Simulation summary

According to WC, Zr5Sb4 (space group P63/mcm) has a DOS within ~0.4 eV of EF of 0.609 states/eV per atom.
At the r2SCAN level, zincblende GaSb ((001) in-plane biaxial strain of -1.6%) shows a lowest optical phonon frequency at Γ (imaginary shown as negative) of 228.5 cm⁻¹.
According to PBEsol, tetragonal Sc2CrCu9 (space group P4/mmm, No. 123) has a density of 7.355 g/cm^3, an average nearest-neighbor distance of 2.631 angstrom, a unit-cell edge length a of 3.787 angstrom, a c-axis lattice parameter of 11.24 angstrom and a ⟨dNN⟩ (Cu site, 12-fold coordination) of 2.669 angstrom.
At the r2SCAN level, tetragonal La2BiAs (space group P4/mmm, No. 123) (at p = 2 GPa) shows a DOS within ~0.2 eV of EF of 0.064 states/eV per atom.
At the PBEsol level, YScAl4N6 (space group Pm) shows a mh* (harmonic average over directions) of 0.424 m_e.
At the HSE06 level, tetragonal VMo2 (space group I4/mmm, No. 139) (remark: doubtful: it includes the strain energy of another functional's geometry) shows a ΔHf of -0.15 eV atom⁻¹.
According to MACE-MPA-0 (machine-learned potential), monoclinic Sr2AuAsO6 (space group C2/m, No. 12) (+1.5% (010) biaxial strain, out-of-plane dimension fixed) has a strain energy per atom of 4.328 meV atom⁻¹ and an average in-plane stress (tensile positive) of 3.234 GPa.
At the PET-OMat-S (machine-learned potential) level, Heusler MnCo2Ge ((001) in-plane biaxial strain of -1.6%) shows a volume of 11.6 A^3/atom.
At the r2SCAN level, tetragonal Ti2TaNbCo12 (space group P4/mmm, No. 123) (uniaxial strain ε = -1.6% along [100]) shows a c-axis lattice parameter of 3.591 angstrom, a density of 9.857 g/cm^3, an average nearest-neighbor distance of 2.496 angstrom, a shortest bond length from Co to its first coordination sphere of 2.483 angstrom, a maximum distance from Co to its first-shell neighbors of 2.553 angstrom and an average Poisson strain of 0.553 %.
At the HSE06 level, cubic Mn2CoGe (space group F-43m, No. 216) (at p = 16 GPa) (remark: doubtful: the run may have ended in a false, metastable or unconverged electronic or spin state) shows a total magnetic moment per atom of 2.25 μB per atom. As measured, Mn2CoGe (F-43m) at ambient pressure has a saturation moment per atom of 0.7475 μB (polycrystal, 5 K, SQUID).
At the r²SCAN+D3(BJ) level, monoclinic C16H8F2N2O2 (space group P21/c, No. 14) shows a volume of 9.8 A^3/atom. When it is measured, the volume is 10.15 Å³/atom (100 K, diffraction).
At the r2SCAN level, cubic Ba2MgUO6 (space group Fm-3m, No. 225) ((111) in-plane biaxial strain of +3%) shows a strain energy per atom of 18.28 meV atom⁻¹ and an average in-plane stress (tensile positive) of 6.359 GPa.